Simulation summary

compound  space group  case  theory  remark  V/N [A^3/atom]  measured
VPd3  Pm-3m  +0.8% biaxial strain in the (111) plane  r²SCAN  not the ground state  14.7  unstrained VPd3 (I4/mmm): volume = 14.34 Å³/atom (diffraction)
wurtzite gallium mononitride  -  +2% biaxial strain in the (10-10) plane  r²SCAN  -  11.8  unstrained GaN (P63mc): volume = 11.52 Å³/atom (diffraction)